formula  symmetry  system  functional  remark  result  experiment
Cd4 S1 Se3  Cmmm, orthorhombic  -  r²SCAN  -  formation energy -0.65 eV/atom  -
Ag2 Cu2 Ni3  I4mm, tetragonal  -  EAM (force field)  without LO-TO splitting  highest zone-center phonon frequency 255 cm-1  -
CaPdAlGe  R3m  -  PET-MAD-S 1.6 (machine-learned potential)  -  bulk modulus 70 GPa  -
Cu1 Pt1 Rh1 Ti1  Pmmm, orthorhombic  -  HSE06  -  volume 13.7 Å³/atom  -
Cr2 V2 W1  R-3m, rhombohedral  -  RPA@r2SCAN  -  formation energy -0.04 eV/atom  -
Rb2LaYTe4  P2/m  -  r²SCAN  -  hole mass (harmonic mean over directions) 0.448 m_e; shear modulus (Hill average) 16.74 GPa; Young's modulus (Hill average) 41.83 GPa; Poisson's ratio (Hill average) 0.249; longitudinal speed of sound in a polycrystal 3.241 km/s  -
Cd1 Pb1 Se3 Sn1  Imm2, orthorhombic  -  SevenNet-0 (machine-learned potential)  without LO-TO splitting  highest zone-center phonon frequency 137 cm-1  -
Co2 La2 Mg1  Cmmm, orthorhombic  -2.4% uniaxial strain along [001]  PBEsol  -  density of states within about 0.2 eV of the Fermi level 1.264 states/eV per atom; spin polarisation near the Fermi level -31.62 %; largest spin moment on one atom 0.722 μB; energy relative to the unstrained cell 2.216 meV/atom; uniaxial stress, positive in tension -0.840 GPa  -
SnSiO4  P321  -  rSCAN  doubtful: it includes the strain energy of another functional's geometry  formation energy -2.23 eV/atom  -
Np2Te5  P42/nmc  -  optB86b-vdW  -  theoretical band gap 0.00 eV  -
Nb2 Ni1 Ru6 Ta3  P4mm, tetragonal  -  PBEsol  -  volume 15.0 Å³/atom  -
Pt3 Re1 Sc2 Si4  P-4m2, tetragonal  -  PBEsol  -  density of states within about 0.2 eV of the Fermi level 0.439 states/eV per atom  -
Co1 Ge2 V1  P4/nmm, tetragonal  -  LDA  -  volume 13.0 Å³/atom  -
lanthanum manganite  Imma, orthorhombic  -  PBEsol  -  theoretical band gap 0.00 eV  LaMnO3 (Pnma): band gap = 1.1 eV (approximate, p-type)
Co5 Cu4 Ge2 Sb1  P3m1, trigonal  -  r²SCAN  doubtful: it includes the strain energy of another functional's geometry  formation energy 0.15 eV/atom  -
Au1 C1 Cl1 Se1  Cmcm, orthorhombic  -1.5% biaxial strain in the (010) plane, other dimensions held  rVV10  doubtful  mean electron effective mass 0.98 m_e  -
La3 N2 Sn1  I4/mmm, tetragonal  -  SCAN  doubtful: it includes the strain energy of another functional's geometry  formation energy -1.32 eV/atom  -
BaCa3O4  Cmmm  -  HSE06  -  formation energy -2.83 eV/atom  -
Mo2 S1 Se3  P3m1, trigonal  -  r2SCAN+D3(BJ)  -  volume 19.8 Å³/atom  -
manganese(II) sulfide  P42/mnm, tetragonal  -  r²SCAN  -  hole mass (harmonic mean over directions) 1.875 m_e; largest spin moment on one atom 4.077 μB  MnS (α, Fm-3m): ordered moment = 5 μB (for Mn, 4.2 K)
Na2IrF6  P-31m  -  r²SCAN  -  lattice constant a 5.444 Å; lattice constant c 4.627 Å; density 4.925 g/cm³; mean distance to the nearest neighbour 2.021 Å; shortest distance from Ir to its first shell of neighbours 1.948 Å; longest distance from Ir to its first shell of neighbours 1.948 Å  -
lithium superoxide  Pa-3, cubic  at 2.5 GPa  LDA  -  volume 8.2 Å³/atom  LiO2 (Fm-3m) at ambient pressure: volume = 8.59 Å³/atom (diffraction)
C6 Hf1 Si4 Zr1  Cm, monoclinic  -  r²SCAN  -  lattice constant a 5.578 Å; lattice constant b 9.891 Å; lattice constant c 5.577 Å; density 5.208 g/cm³; mean distance to the nearest neighbour 1.929 Å; β of the conventional cell 109.8 °  -
WRu  Imma  -  r²SCAN  -  formation energy 0.24 eV/atom  -
CoAu2Ni2  I4mm  -  PET-OMat-S (machine-learned potential)  -  bulk modulus 165 GPa  -
Ir1 Sn1 Te4  C2/m, monoclinic  P2/m order with 0% unlike pairs  r²SCAN  -  lattice constant a 13.77 Å; lattice constant b 4.096 Å; lattice constant c 7.100 Å; density 7.931 g/cm³; mean distance to the nearest neighbour 2.814 Å  -
Cu2 Se3 Si1  Cm, monoclinic  Cm order with 50% unlike pairs  PET-OMAD-S (machine-learned potential)  -  volume 20.5 Å³/atom  -
Ba1 Er1 O8 P2  P-3m1, trigonal  -  PBEsol  -  density 4.390 g/cm³; mean distance to the nearest neighbour 1.701 Å; lattice constant a 5.355 Å; lattice constant c 7.532 Å; mean distance from the Er site to its 6 nearest neighbours 2.163 Å  -
Br2 C1 Te4  Pna21, orthorhombic  -  r²SCAN  -  theoretical smallest direct gap 1.149 eV  -
Sc8 Se1 Te3  Amm2, orthorhombic  -  mBEEF  -  density of states within about 0.4 eV of the Fermi level 0.800 states/eV per atom  -
Al1 Sn1 V6  P3, trigonal  -  HSEsol  -  theoretical band gap 0.00 eV  -
Cr1 Ir6 Ru2  C2/m, monoclinic  +1.6% biaxial strain in the (001) plane  r²SCAN  -  volume 14.1 Å³/atom  -